First-principles data

r²SCAN+rVV10 gives TcSrBaO₄ (P4/nmm) a V/N of 14.6 A^3/atom.
r2SCAN predicts that MgH(BH4) (I212121) has a ρ_calc of 0.61 g/cm3, an energy relative to competing phases of 29 meV/atom and an atomisation energy per atom of 3.02 eV per atom.
r2SCAN predicts that perovskite sodium magnesium fluoride (Pnma) has a V/N of 11.1 A^3/atom. As measured, NaMgF3 (Pnma) has a volume of 11.27 Å³/atom (275 K, diffraction).
r2SCAN predicts that GdZrAu2Ga2 (P-6m2) has a highest magnetic moment on any atom of 7.20 μ_B, a saturation magnetic polarisation J_s of 0.76 T, an abs(P(E_F)) of 45 % and an energy of the lowest non-ferromagnetic order relative to the ferromagnetic state of 10 meV per magnetic atom.
r2SCAN predicts that EuAs₂O₄ (Aea2) has a ΔE_f of -1.93 eV per atom.
r²SCAN+U predicts that orthorhombic lanthanum titanium trioxide has a V/N of 12.6 A^3/atom. When it is measured, the volume is 12.52 Å³/atom (diffraction).
r2SCAN gives GaNiLuGe (Cmcm) (NM calculation) a V/N of 17.0 A^3/atom.
PBE predicts that Ga₂MgTe₄ (I4̄) has a ρ_calc of 4.78 g/cm3, an energy relative to competing phases of -7 meV/atom and an atomisation energy per atom of 2.83 eV per atom.
r2SCAN predicts that Al₅Ni₂La (Immm) has a ΔE_f of -0.64 eV per atom.
PBE gives Co2Rh4GaGe (R-3m) a highest magnetic moment on any atom of 1.87 μ_B, a saturation magnetic polarisation J_s of 0.59 T, an abs(P(E_F)) of 76 % and an energy of the lowest non-ferromagnetic order relative to the ferromagnetic state of 87 meV per magnetic atom.
PBE0 gives beryllium carbonate (BeCO₃) (Cc) a magnetic moment of 0.00 μ_B/atom.
r²SCAN+rVV10 predicts that TlC₈F (P3) (NM calculation) has a modulus of rigidity of 71.6 GPa and a modulus of elasticity of 174 GPa.
PBE predicts that Cu2SO4 (Fddd) has a ρ_calc of 3.65 g/cm3, an energy relative to competing phases of 28 meV/atom and an atomisation energy per atom of 4.08 eV per atom. Experiment gives it a density of 3.605 g/cm³.
DD-RSH-CAM with spin-orbit coupling gives InSbSe₃ (Pnma) a calculated VBM–CBM gap of 1.65 eV. In experiments on InSbSe3 (Pnma), the band gap is 0.92 eV (optical measurement).
a test of r²SCAN+U+rVV10's magnetic order (no splitting calculated) predicts that V₃SeCl₇ (P3m1) has an average altermagnetic spin splitting (HSE06) of 0.000 eV.
r2SCAN predicts that Co₂Li₃Ge₂ (R3̄m) has a V/N of 12.8 A^3/atom.
PBE predicts that TiFeCo2 (Fm-3m) has a ΔE_f of -0.23 eV per atom.
r2SCAN predicts that Zr₂Y₃NaC₄ (R3̄m) has a V/N of 19.0 A^3/atom.
r2SCAN predicts that sodium aluminate (NaAlO₂) (Pna2₁) has a high-frequency dielectric constant ε_∞ (r2SCAN) of 2.49.
HSE06 predicts that copper silver selenide (AgCuSe) (P4/nmm) has a calculated VBM–CBM gap of 0.00 eV.
r2SCAN gives ZnReSc (R3m) a magnetic moment of 0.00 μ_B/atom.
PBE gives K3CrO4 (I-42m) a ρ_calc of 2.53 g/cm3, an energy relative to competing phases of -1 meV/atom, an atomisation energy per atom of 4.23 eV per atom and a Fermi-level density of states of 0.72 per eV per atom.
r²SCAN+rVV10 gives Pt₂SeBr₂ (I4̄m2) a magnetic moment of 0.00 μ_B/atom.
r²SCAN+U predicts that V₂AgKO₆ (C2) has a ρ_calc of 3.63 g/cm3 and an energy relative to competing phases of 33 meV/atom.
r2SCAN gives NaAsTe₂ (R3̄m) a V/N of 28.7 A^3/atom.
r²SCAN+U+rVV10 predicts that FeTl₂LiCl₆ (P4/mbm) has a ρ_calc of 4.84 g/cm3.
r²SCAN+rVV10 predicts that delafossite AgCoO2 (R-3m) has a bulk modulus B of 195 GPa.
PBEsol predicts that CuSe2O5 (C2/c) has a bandwidth of the frontier d states of 1.31 eV, a dominant hopping parameter t for the frontier d bands of 0.163 eV, a dimensionality of the strong-hopping network of 2 and an energy spread of the frontier d-orbital levels of 0.00 eV.
r2SCAN gives Au₂Mo (Immm) a bulk modulus B of 155 GPa.
HSE06 predicts that SbPO₂Cl₆ (C2/m) has a calculated VBM–CBM gap of 3.73 eV.
r2SCAN predicts that NaCaGa2Sn2 (P63/mmc) has a calculated VBM–CBM gap of 0.00 eV.
r2SCAN gives La2Rh3Ge5 (Ibam) a ρ_calc of 8.37 g/cm3, an energy relative to competing phases of -6 meV/atom, an atomisation energy per atom of 5.25 eV per atom and a Fermi-level density of states of 0.47 per eV per atom.